Simulation summary

| Crystal | Space group | System | Method | Remark | Result | experiment |
|---|---|---|---|---|---|---|
| inverse spinel Fe3O4 | - | - | PBEsol | doubtful: the run may have ended in a false, metastable or unconverged electronic or spin state | largest atomic spin magnetic moment 3.148 μB | ordered moment = 3.82 μB (single crystal, for Fe, 298 K, A (tetrahedral) site, 1.2% Ti, room temperature uncertain) |
| In2MnZnF6 | Fm-3m | +2% biaxial strain in the (110) plane | HSE06 | - | largest atomic spin magnetic moment 4.489 μB; total energy per atom referenced to zero strain 3.600 meV atom⁻¹; average in-plane stress (tensile positive) 1.896 GPa | - |
| wolframite-type NiMoO4 | - | -2.4% [100] uniaxial strain | r2SCAN+rVV10 | not the ground state | largest atomic spin magnetic moment 1.663 μB | unstrained NiMoO4 (C2/m): ordered moment = 1.45 μB (for Ni, 1.5 K, neutron powder diffraction) |
| VSe2 | Pnma | - | HSE06 | - | largest atomic spin magnetic moment 1.591 μB | - |
| LaNiO4 | P-1 | uniaxially strained by +2% along [001], zero transverse strain | HSE06 | - | largest atomic spin magnetic moment 0.906 μB; total energy per atom referenced to zero strain 3.336 meV atom⁻¹; longitudinal stress in uniaxial tension (+) or compression (−) 4.147 GPa | - |
| NiO | R-3m | - | PBEsol | - | largest atomic spin magnetic moment 1.306 μB | ordered moment = 2 μB (rhombohedral, for Ni, neutron diffraction) |
| Sr3NiO4 | R-3c | - | SOGGA | - | largest atomic spin magnetic moment 1.252 μB | - |
| CuCl3 | C2/m | - | HSE06+D3(BJ) | - | largest atomic spin magnetic moment 0.775 μB | - |
| Ca2FeWO6 | Fm-3m | - | HSE06 | doubtful: the run may have ended in a false, metastable or unconverged electronic or spin state | largest atomic spin magnetic moment 0.001 μB | - |
| Fr2MnI2Cl4 | I4/mmm | biaxial ε∥ = -0.5%, (001) plane | optB88-vdW+U | - | largest atomic spin magnetic moment 3.796 μB | - |
| ZnMn3Te4 | R3m | - | LDA+SOC | not the ground state | largest atomic spin magnetic moment 4.206 μB; maximum magnitude of the site-projected orbital moment 0.046 μB | - |
| stannite-type Cu2MnSnSe4 | - | +2% biaxial strain in (001), no Poisson relaxation | HSE06 | - | largest atomic spin magnetic moment 4.590 μB; total energy per atom referenced to zero strain 7.108 meV atom⁻¹; average in-plane stress (tensile positive) 2.263 GPa | - |
| Cd2MnI6 | P-31m | - | HLE17 | - | largest atomic spin magnetic moment 4.554 μB | - |
| CaMnBr5Cl | P1 | - | LDA | - | largest atomic spin magnetic moment 2.986 μB | - |
| K2MnCl4Br2 | I4/mmm | - | rSCAN | - | largest atomic spin magnetic moment 3.123 μB | - |
| Cs2V2Br5Cl | Amm2 | - | HISS | not the ground state | largest atomic spin magnetic moment 2.668 μB | - |
| Ti4NbCo | P4/mmm | under +6.75% shear between [001] and [100] | r2SCAN | doubtful: two programs disagree under PBEsol | largest atomic spin magnetic moment 1.183 μB | - |
| CoGa2Se4 | I-42m | biaxial ε∥ = -0.75%, (001) plane | r2SCAN+rVV10 | - | largest atomic spin magnetic moment 2.370 μB; total energy per atom referenced to zero strain 0.709 meV atom⁻¹; average in-plane stress (tensile positive) -0.656 GPa | - |
| FrOsF6 | R-3m | - | r2SCAN+D3(BJ)-ATM | - | largest atomic spin magnetic moment 1.674 μB | - |
| Ba2LaRuO6 | P-1 | - | r2SCAN+D3(BJ)-ATM | not the ground state | largest atomic spin magnetic moment 1.816 μB | ordered moment = 1.96 μB (powder, for Ru, neutron diffraction) |
| Li2NiO2 | R-3m | - | r2SCAN | - | largest atomic spin magnetic moment 1.643 μB | - |
| cubic MnZrF6 | - | biaxial ε∥ = +0.5%, (001) plane | PBEsol+U | - | largest atomic spin magnetic moment 4.699 μB | - |
| ZrV2S4Se2 | P-3m1 | -2.25% biaxial strain in (0001), no Poisson relaxation | HISS | - | largest atomic spin magnetic moment 1.721 μB | - |
| BeMn3Te4 | P3m1 | - | HSE06 | not the ground state | largest atomic spin magnetic moment 4.538 μB | - |
| NiWO4 | P2/c | +3% biaxial strain in the (100) plane | vdW-DF2 | not the ground state | largest atomic spin magnetic moment 1.579 μB; total energy per atom referenced to zero strain 15.27 meV atom⁻¹; average in-plane stress (tensile positive) 7.147 GPa | unstrained NiWO4 (P2/c): ordered moment = 2.25 μB (single crystal, for Ni, single-crystal neutron diffraction) |
| Cd2MnI5Cl | Cm | +3% [100] uniaxial strain | MVS | - | largest atomic spin magnetic moment 4.511 μB | - |
| CaReF6 | R-3 | biaxial ε∥ = -1%, (11-20) plane | HSE06 | - | largest atomic spin magnetic moment 1.805 μB; total energy per atom referenced to zero strain 0.423 meV atom⁻¹; average in-plane stress (tensile positive) -0.566 GPa | - |
| CdNiC2O6 | R-3 | - | HSE06 | - | largest atomic spin magnetic moment 1.777 μB | - |
| VMoF6 | R-3 | +2.25% uniaxial strain along [11-20] | LDA+U | - | largest atomic spin magnetic moment 2.242 μB; total energy per atom referenced to zero strain 0.765 meV atom⁻¹; longitudinal stress in uniaxial tension (+) or compression (−) 0.843 GPa | - |
| SrRuTeO6 | P312 | at 5 gigapascals | r2SCAN | - | largest atomic spin magnetic moment 1.287 μB | - |
| MoS2 | R-3m | in the HfS2 lattice | HISS | - | largest atomic spin magnetic moment 2.018 μB | - |
| CuSeO3 | P-1 | in the AgSeO3 lattice | HSE06+D3(BJ) | - | largest atomic spin magnetic moment 0.726 μB | unstrained CuSeO3 (monoclinic, P21/c): ordered moment = 0.73 μB (for Cu, 1.5 K, neutron diffraction) |